DFT results

[EAM (force field)] Co-Cu-Ni compound Co2Cu2Ni (space group P-1, triclinic), P-1 order with 50% unlike pairs: atomic volume = 11 A^3/atom
[BEEF-vdW] Ti-W-Al compound TiW2Al5 (space group P4/mmm, tetragonal), -0.5% uniaxial strain along [110]: atomic volume = 15 A^3/atom
[DFT-HSE06] Mg3Nb6O11 (space group P-3m1), -0.75% biaxial strain in the (10-10) plane: atomic volume = 12 A^3/atom; vs lab value: unstrained Mg3Nb6O11 (P-3m1): volume = 11.80 Å³/atom (diffraction)
[PET-OMat-S (machine-learned potential)] PdNi5Te6Se2 (space group R3m, rhombohedral), at 1 GPa: atomic volume = 21 A^3/atom
[DFT-r2SCAN] gold indium tin antimonide Au4In3Sn2Sb (space group P3m1, trigonal): atomic volume = 24 A^3/atom
[DFT-r2SCAN] Ca2HfTiO6 (space group I4/m): atomic volume = 12 A^3/atom
[DFT-r2SCAN] tin silicide Sn5Si3 (space group P-4m2, tetragonal): atomic volume = 29 A^3/atom
[DFT-PBEsol] NbB2 (space group R-3m): atomic volume = 10 A^3/atom
[PET-MAD-S 1.6 (machine-learned potential)] yttrium antimonide Y2Sb (space group P4/nmm, tetragonal): atomic volume = 29 A^3/atom
[DFT-r2SCAN] aluminum scandium gallium nitride Al2Sc3Ga2N7 (space group I4mm, tetragonal): atomic volume = 10 A^3/atom
[DFT-PBEsol] CoNiAs (space group P4/nmm): atomic volume = 12 A^3/atom
[DFT-r2SCAN] Ti3GaN2 (space group P63/mmc): atomic volume = 12 A^3/atom
[DFT-HSE06] orthorhombic dinickel silicide: atomic volume = 11 A^3/atom; vs lab value: volume = 10.92 Å³/atom (diffraction)
[PET-OMat-S (machine-learned potential)] Ta-Nb-W compound Ta3Nb2W3 (space group Immm, orthorhombic): atomic volume = 17 A^3/atom
[r2SCAN0+SOC] magnesium bismuth oxide MgBi2O4 (space group C2/m, monoclinic): atomic volume = 14 A^3/atom
[DFT-r2SCAN] SbGa3P2As2 (space group R3m): atomic volume = 24 A^3/atom